Mn2Ga2AlIn (Amm2); HSE06 (remark: doubtful); volume: 20 Å^3/atom
B1 NpSb; PBEsol; volume: 29 Å^3/atom [experimental value: volume 30.58 Å³/atom (diffraction)]
LiAlSe2 (P-4m2, No. 115); PET-MAD-S 1.6 (machine-learned potential); volume: 23 Å^3/atom
Ni6CuAgSnPb11 (Pm, No. 6); r2SCAN; volume: 22 Å^3/atom
Sr2CuO3 (Immm); vdW-DF-C09; volume: 14 Å^3/atom [experimental value: volume 14.54 Å³/atom (diffraction)]
PdPtCu2O4 (P2/m, No. 10); r2SCAN; volume: 11 Å^3/atom
In2Al3GaP4As2 (C2, No. 5); HSE06; volume: 23 Å^3/atom
Sc2ZrO (Cmmm, No. 65); r2SCAN+D3(BJ); volume: 17 Å^3/atom
wolframite-type InVO4; PBEsol; volume: 11 Å^3/atom [experimental value: InVO4 (Cmcm): volume 13.53 Å³/atom (diffraction)]
Bi2In2Sb2Te9 (Cm); rVV10; volume: 34 Å^3/atom
Be2AsN3 (Cmc2_1, No. 36); HSE06; volume: 9 Å^3/atom
InAl4AsSb4 (Imm2, No. 44); r2SCAN; volume: 29 Å^3/atom
LuAlH6 (Fm-3m); PBEsol; volume: 13 Å^3/atom
Ti6In2O (P-3m1, No. 164); r2SCAN; volume: 16 Å^3/atom
SiC3N4 (Pm, No. 6); r2SCAN; volume: 7 Å^3/atom
Zr3S5Te (R3, No. 146); rev-vdW-DF2; volume: 24 Å^3/atom